Simulation summary

Mo2 Nb1 W2 in Cm by r²SCAN => N(E) within ~0.2 eV of EF 0.433 states/eV per atom
iron phosphorus trisulfide in C2/m by rVV10 => mean atomic volume 19.6 Å3/atom; vs observed: volume 19.73 Å³/atom (diffraction)
Cl1 Cu2 F1 in P4/mmm by r²SCAN (remark: doubtful) => avg. NN distance rNN 2.233 Å
cesium silver antimony chloride double perovskite in Fm-3m, +2% (110) biaxial strain, out-of-plane dimension fixed by r²SCAN (remark: doubtful) => effective mass of electrons 0.36 m0
CuPt-ordered In0.5Ga0.5P in R3m by LDA => computed smallest direct gap 0.598 eV; vs observed: band gap 1.85 eV (CuPt-ordered, 298 K, ordered alloy, smallest gap observed)
Co4 Fe1 Mn1 Ni2 in P3m1, (0001) in-plane biaxial strain of +2% by PET-OMat-S (machine-learned potential) => energy relative to the unstrained structure 10.22 meV/atom, mean in-plane stress σ∥ (positive = tensile) 7.065 GPa
cadmium chloride in P-3m1 by PBE+D3(BJ) => structural energy difference relative to the R-3m form 0.15 meV/atom
BC2As in Pmm2, -1% biaxial strain in the (100) plane by PBEsol => lowest q = 0 optical phonon frequency ν_opt (minus sign if imaginary) 328.4 cm⁻¹
Ba2 Ca2 Hg1 O8 Zn3 in P4/mmm by PBE => N(E) within ~0.4 eV of EF 0.127 states/eV per atom
Au1 Ni1 Sn8 in C222, (001) in-plane biaxial strain of -2% by r²SCAN => mean in-plane stress σ∥ (positive = tensile) -3.198 GPa
La2CoCuSb4 in P-4m2, +1.5% biaxial strain in the (001) plane by WC (remark: doubtful) => magnetization M 0.12 μ_B/atom
N8 Si5 Ti1 in I-4 by PET-OMat-S+D3(BJ) (machine-learned potential) => bulk modulus B0 236 GPa
Ag1 Al1 in P-6m2, uniaxial [0001] strain of +2.4% by SevenNet-0 (machine-learned potential) => mean atomic volume 17.1 Å3/atom; vs observed: unstrained Ag1 Al1 (R-3m): volume 17.18 Å³/atom (diffraction)
TiGeO4 in F-43m, on the lattice of SiGeO4 by PBEsol (remark: without LO-TO splitting) => top zone-centre optical mode 1322 cm⁻¹
Mg1 O6 Zn5 in Cm by HSE06@PBE => computed smallest direct gap 2.927 eV
Hg2 Mn3 O8 in C2/m by WC => mean atomic volume 11.4 Å3/atom
SnC7 in P-43m by r²SCAN => computed band gap 1.61 eV
Co3 Ru3 Ta1 W1 in P4mm, (001) in-plane biaxial strain of -0.75% by PET-MAD-S 1.6 (machine-learned potential) => energy relative to the unstrained structure 1.797 meV/atom, mean in-plane stress σ∥ (positive = tensile) -3.001 GPa
HfTiSe2Te2, sheet, +1% biaxial strain in its plane by PBEsol (remark: doubtful) => work function Φ 4.96 eV
chalcopyrite silver gallium selenide in I-42d, (001) in-plane biaxial strain of -3.6% by PBEsol (remark: without LO-TO splitting) => top zone-centre optical mode 246 cm⁻¹; vs observed: unstrained AgGaSe2 (I-42d): highest zone-centre phonon 254.8 cm⁻¹ (Raman scattering)
Cd1 Ge1 O4 Zn1 in Imma by PBEsol => effective mass of electrons 0.20 m0
hexagonal cadmium selenide by PBE => mean atomic volume 29.8 Å3/atom; vs observed: volume 28.05 Å³/atom (diffraction)
TaSi2CGe2 in P3m1 by PET-OMAD-S (machine-learned potential) (remark: without LO-TO splitting) => top zone-centre optical mode 985 cm⁻¹
C2 Sc1 Ta1 in Fd-3m by PBEsol => N(E) within ~0.4 eV of EF 0.159 states/eV per atom, VRH shear modulus G 184.8 GPa, E_VRH 444.2 GPa, E − E(R-3m ordering) 0.111 meV/atom
Ca1 Mg2 Sb2 in P-3m1, (10-10) in-plane biaxial strain of +1.2% by PBEsol => computed smallest direct gap 1.442 eV
2H-tin disulfide in P-3m1, uniaxial [1-100] strain of +1% by PBEsol+D3 (remark: without LO-TO splitting) => top zone-centre optical mode 335 cm⁻¹; vs observed: unstrained SnS2 (P-3m1): highest zone-centre phonon 339 cm⁻¹ (single crystal, room-temperature far-infrared reflectivity)
Al1 Mo1 in Cmmm, same cell size and shape as TiMo by r²SCAN => computed band gap 0.00 eV
Bi1 S1 Se1 in C2/m by optB88-vdW => computed band gap 0.65 eV
cubic rubidium hexabromostannate, pressure: 2 GPa by PBEsol => computed smallest direct gap 0.821 eV
BaPbSn2O6 in P4/mmm, -1.6% uniaxial strain along [110] by MACE-MPA-0 (machine-learned potential) => mean atomic volume 14.2 Å3/atom
B2 iron rhodium by r²SCAN => mean atomic volume 13.4 Å3/atom; vs observed: volume 13.41 Å³/atom (diffraction)
ordered W0.5Mo0.5O3 in P4/n, uniaxial [100] strain of -1% by PBEsol (remark: doubtful) => hole eff. mass (directional harmonic avg.) 1.791 m0